[SevenNet-l3i5 (machine-learned potential)] Zn4SSe2Te (R3m) (remark: doubtful: this method may have relaxed the cell to another structure than the given one): frequency of the lowest Γ-point optical mode (negative values denote imaginary frequencies) = -43.97 1/cm
[r²SCAN] LiZnPO₄ (I4̄, #82): volume per atom = 11.8 Å³ per atom; vs measured: LiZnPO4 (Cc): volume = 11.97 Å³/atom (diffraction)
[r2SCAN+D3(BJ)-ATM] MgZn₃W₄O₁₆ (P2, #3) (remark: doubtful): harmonic average of the effective mass of holes over crystal directions = 2.668 m_0
[r²SCAN] Li₂GeSe₂Te (Imm2, #44): volume per atom = 25.8 Å³ per atom
[HSE06+D3(BJ)] C₄F₁₂P₂ (P1̄, #2), at 0.5 GPa (remark: without LO-TO splitting): highest optical phonon frequency at Γ = 1235 1/cm
[r²SCAN] CdGaSbTe (R3m) (remark: doubtful: the gap is so narrow that the bands may be inverted): harmonic average of the effective mass of holes over crystal directions = 0.058 m_0
[HSE12s] CoCu2In2 (P3m1): calculated band-gap energy = 0.00 eV
[PBEsol] ScIr₂AuB₂ (Cmmm, #65): ΔHf = -0.35 eV/atom
[PBEsol] MgHg4STe4 (Imm2), -2% uniaxial strain along [001] (remark: without LO-TO splitting): highest optical phonon frequency at Γ = 317 1/cm
[PBEsol] TiAuIn₂ (P4/mmm, #123): frequency of the lowest Γ-point optical mode (negative values denote imaginary frequencies) = 59.24 1/cm
[PBEsol] GaB₄AsP₃Sb (P1, #1): ΔHf = -0.13 eV/atom
[r2SCAN+rVV10] Sb2Te3 (P21/m) (remark: doubtful: the gap is so narrow that the bands may be inverted): harmonic average of the effective mass of holes over crystal directions = 0.207 m_0; vs measured: Sb2Te3 (trigonal, R-3m): hole mass = 0.34 m_e (density-of-states)
[r²SCAN] LiSr₂AgO₄ (P4/mmm, #123), +3% uniaxial strain along [001]: strain energy per atom = 6.048 meV/atom, σ_uniaxial (tensile > 0) = 4.609 GPa
[HSE06+D3(BJ)] SiTe (Cmc2₁, #36), -3% biaxial strain in the (010) plane, other dimensions held: calculated band-gap energy = 0.97 eV; vs measured: unstrained SiTe (amorphous): optical gap = 1.24 eV (mobility edge to mobility edge transition, pump-probe reflectivity)
[r2SCAN+rVV10] V₂RuNiSn₂ (I4̄2d, #122): ΔHf = -0.14 eV/atom
[PBEsol] BeCdSi₂As₄ (I4̄, #82), -1.5% uniaxial strain along [001]: volume per atom = 21.0 Å³ per atom